Computed values

hexagonal trisodium antimonide in P63/mmc, #194, (0001) slab, 14.3 Å thick film | DFT (r2SCAN) | E_vac − E_VBM 2.9 eV; vs experimental value: Na3Sb (P63/mmc): ionisation energy = 3.1 eV (film, effective photoemission threshold of photocathode)
WAg4O4 in I4/mmm, #139, (001) slab, 4.8 Å thick film | DFT (LDA) | E_vac − E_VBM 5.5 eV
MnBi2Se2Te2 in R-3m, sheet, 2 layers | PBE+D3(BJ) | E_vac − E_VBM 5.0 eV
AgLiF2 in P63/mmc, #194, (11-20) slab, 7.3 Å thick film | PBE+D4 | E_vac − E_VBM 6.3 eV
ordered Ga0.8Al0.2Sb in Imm2, #44, (100) slab, 8.7 Å thick film | DFT (PBEsol) | E_vac − E_VBM 4.6 eV
titanium(IV) oxide(B), (110) slab, 10.7 Å thick film | DFT (PBEsol) | E_vac − E_VBM 7.3 eV; vs experimental value: TiO2 (P42/mnm): ionisation energy = 8 eV ((110) face)
ordered Sc0.5Ga0.5N in P3m1, #156, (11-20) slab, 8.5 Å thick film | vdW-DF-C09 | E_vac − E_VBM 4.3 eV
InAlSb2 in P3m1, (11-20) surface, 6.8 Å film | DFT (LDA) | E_vac − E_VBM 5.1 eV
Sr2KAsI2 in P-6m2, #187, (11-20) slab, 6.7 Å thick film | HSE06@PBE | E_vac − E_VBM 3.0 eV
Pb3SSe2 in P-3m1, (11-20) surface, 8.7 Å film | DFT (r2SCAN) | E_vac − E_VBM 4.9 eV
Al4PAs2Sb in R3m, #160, (11-20) slab, 6.1 Å thick film | DFT (PBE) | E_vac − E_VBM 5.1 eV
3R-moly disulfide in R3m, #160, freestanding sheet, 2-layer stack | DFT (LDA) (remark: doubtful) | E_vac − E_VBM 5.5 eV; vs experimental value: MoS2 (2H monolayer, P63/mmc): ionisation energy = 6.02 eV (monolayer, UPS)
ordered HfSe1.25S0.75, freestanding sheet | DFT (PBEsol) | E_vac − E_VBM 5.7 eV
InSe (indium(II) selenide) in R3m, #160, freestanding sheet, 2-layer stack | DFT (LDA) | E_vac − E_VBM 5.8 eV
BiSbSe2Te in R3m, #160, freestanding sheet, 2-layer stack | r²SCAN+D3(BJ) (remark: doubtful) | E_vac − E_VBM 5.5 eV
BiSbSTe2 in R3m, #160, freestanding sheet, 2-layer stack | LDA+SOC (remark: doubtful) | E_vac − E_VBM 5.1 eV
InSb (indium monoantimonide), (110) surface slab, t ≈ 9 Å, outermost Sb atoms replaced with As | DFT (PBEsol) | E_vac − E_VBM 4.7 eV
LaSO in Cmce, #64, (110) slab, 8.0 Å thick film | DFT (PBEsol) | E_vac − E_VBM 3.7 eV
tetragonal hafnium(IV) oxide, (100) slab, 9.0 Å thick film | DFT (r2SCAN) | E_vac − E_VBM 5.3 eV
Pb4SSe2Te, freestanding sheet | HSE06@PBE (remark: doubtful) | E_vac − E_VBM 4.8 eV
ordered W0.5Mo0.5S2, freestanding sheet, +2% in-plane biaxial strain | DFT (PBE) | E_vac − E_VBM 5.7 eV
ordered Sn0.5Ge0.5O2 in I41md, #109, (110) slab, 4.7 Å thick film | HSE06@PBE | E_vac − E_VBM 9.5 eV
Zn2MgO3, (010) surface slab, slab thickness ca. 15 Å, Miller indices {110} in the underlying cubic lattice, Cd substitution at the outermost Zn positions | hybrid DFT (HSE06) | E_vac − E_VBM 6.0 eV
4H-carborundum, (10-10) slab, H-passivated thin film, t = 5.3 Å | HSE06@PBE | E_vac − E_VBM 5.7 eV